formula & space group & system & method & remark & result & observed \\
\hline
IrNbMg$_2$ & F-43m & neutral Mg$_{Nb}$, supercell size: 64 atoms & TM & - & theoretical largest spacing between adjacent energy levels near the Fermi level 0.402 eV; theoretical energy of the lowest unoccupied state relative to the highest occupied state 0.000 eV & - \\
SrBaNCl & R3m & neutral O$_{i}$, supercell size: 28 atoms & LDA & - & theoretical largest spacing between adjacent energy levels near the Fermi level 1.403 eV; theoretical energy of the lowest unoccupied state relative to the highest occupied state 1.403 eV & - \\
Bi$_3$Mg$_4$Cs & P4/mmm & In$_{Mg}$, on 1 of 16 sublattice sites & r2SCAN & - & theoretical largest spacing between adjacent energy levels near the Fermi level 0.344 eV; theoretical energy of the lowest unoccupied state relative to the highest occupied state 0.000 eV & - \\
ZrTl$_2$S$_3$ & P2$_1$/m & Sb$_{Zr}$, on 1 of 4 sublattice sites & r2SCAN+rVV10+SOC & - & theoretical largest spacing between adjacent energy levels near the Fermi level 0.683 eV; theoretical energy of the lowest unoccupied state relative to the highest occupied state 0.000 eV & - \\
strontium borophosphate & P3$_1$ & Ge$_{P}$, on 1 of 9 sublattice sites & r2SCANh & doubtful: the cell isn't fully relaxed & theoretical largest spacing between adjacent energy levels near the Fermi level 5.945 eV; theoretical energy of the lowest unoccupied state relative to the highest occupied state 1.167 eV; net spin magnetization integrated over the cell 1 Bohr magnetons; largest single-site spin moment (m$_{max}$) 0.348 Bohr magnetons & - \\
thortveitite-type scandium pyrosilicate & - & - & DD-r2SCANH & - & theoretical largest spacing between adjacent energy levels near the Fermi level 8.111 eV; theoretical energy of the lowest unoccupied state relative to the highest occupied state 8.111 eV & - \\
SnPt3S3Se5 & Pm & neutral S vacancy (next to 1 Pt and 2 Sn), 24-atom cell & r2SCAN+D3(BJ) & - & theoretical largest spacing between adjacent energy levels near the Fermi level 0.532 eV; theoretical energy of the lowest unoccupied state relative to the highest occupied state 0.532 eV & - \\
wurtzite cadmium(II) selenide & - & Hg$_{Cd}$, on 1 of 18 sublattice sites & r2SCAN50 & - & theoretical largest spacing between adjacent energy levels near the Fermi level 3.848 eV; theoretical energy of the lowest unoccupied state relative to the highest occupied state 3.848 eV & undoped CdSe (P63mc): band gap 1.7 eV (bulk) \\
ordered InP$_{0.125}$As$_{0.875}$ & Cm & Se$_{As}$ (site 4 of 7), on 1 of 21 sublattice sites & HSE06 & - & theoretical largest spacing between adjacent energy levels near the Fermi level 0.263 eV; theoretical energy of the lowest unoccupied state relative to the highest occupied state 0.000 eV & - \\
Sn$_3$Ta$_2$SSe$_9$ & P1 & - & HSE06+D3(BJ) & - & theoretical largest spacing between adjacent energy levels near the Fermi level 0.396 eV; theoretical energy of the lowest unoccupied state relative to the highest occupied state 0.396 eV & - \\
SiBiTe3 & - & sheet & PBEsol+D3(BJ) & - & theoretical largest spacing between adjacent energy levels near the Fermi level 1.298 eV; theoretical energy of the lowest unoccupied state relative to the highest occupied state 1.298 eV & - \\
Zn$_4$CdMgO$_6$ & P3 & - & PBEsol & - & theoretical largest spacing between adjacent energy levels near the Fermi level 0.850 eV; theoretical energy of the lowest unoccupied state relative to the highest occupied state 0.850 eV & - \\
tetradymite-type Sb$_2$SeTe$_2$ & - & - & HSEsol & - & theoretical largest spacing between adjacent energy levels near the Fermi level 0.365 eV; theoretical energy of the lowest unoccupied state relative to the highest occupied state 0.365 eV & band gap 0.34 eV (296 K, optical transmission) \\
SiN2 & Pa-3 & - & GW (G₀W₀@r2SCAN) & - & theoretical largest spacing between adjacent energy levels near the Fermi level 7.136 eV; theoretical energy of the lowest unoccupied state relative to the highest occupied state 7.136 eV & - \\
Cd3SeTe2 & Cm & neutral Se vacancy (site 2 of 2), 36-atom cell & PBEsol & - & theoretical largest spacing between adjacent energy levels near the Fermi level 0.982 eV; theoretical energy of the lowest unoccupied state relative to the highest occupied state 0.982 eV & - \\
HgCd$_6$MgTe$_8$ & P1 & - & HSE06 & - & theoretical largest spacing between adjacent energy levels near the Fermi level 1.412 eV; theoretical energy of the lowest unoccupied state relative to the highest occupied state 1.412 eV & - \\
CuSrO$_6$I & P312 & - & HSE06 & doubtful: two programs disagree under PBEsol & theoretical largest spacing between adjacent energy levels near the Fermi level 2.698 eV; theoretical energy of the lowest unoccupied state relative to the highest occupied state 2.698 eV & - \\
tetragonal palladium monosulfide & - & - & B3PW91 & - & theoretical largest spacing between adjacent energy levels near the Fermi level 1.158 eV; theoretical energy of the lowest unoccupied state relative to the highest occupied state 1.158 eV & band gap 1.6 eV \\
YScIn2N4 & P2/m & - & HSEsol & - & theoretical largest spacing between adjacent energy levels near the Fermi level 2.793 eV; theoretical energy of the lowest unoccupied state relative to the highest occupied state 2.793 eV & - \\
tritin tetraoxide & P2$_1$/c & Pb$_{Sn}$ (3-fold site), on 1 of 12 sublattice sites & GW (G₀W₀@r2SCAN) & - & theoretical largest spacing between adjacent energy levels near the Fermi level 2.789 eV; theoretical energy of the lowest unoccupied state relative to the highest occupied state 2.789 eV & Sn3O4 (P21/c): band gap 2.61 eV (nanostructure, diffuse reflectance) \\
SnCd$_3$Pb$_4$Se$_8$ & Pm & neutral Li$_{i}$, supercell size: 32 atoms & HSE06 & - & theoretical largest spacing between adjacent energy levels near the Fermi level 0.703 eV; theoretical energy of the lowest unoccupied state relative to the highest occupied state 0.000 eV & - \\
2H-stannic sulfide & - & Cu$_{Sn}$, on 1 of 9 sublattice sites & EV93 & - & theoretical largest spacing between adjacent energy levels near the Fermi level 0.973 eV; theoretical energy of the lowest unoccupied state relative to the highest occupied state 0.000 eV & SnS2 (P-3m1): band gap 2.1 eV (n-type) \\
H$_4$CuBO$_4$Cl & P4/n & - & r2SCAN+D3(BJ) & - & theoretical largest spacing between adjacent energy levels near the Fermi level 3.111 eV; theoretical energy of the lowest unoccupied state relative to the highest occupied state 0.846 eV & - \\
MgCdZn2O4 & P-42m & - & r2SCAN+D3(BJ) & - & theoretical largest spacing between adjacent energy levels near the Fermi level 1.302 eV; theoretical energy of the lowest unoccupied state relative to the highest occupied state 1.302 eV & - \\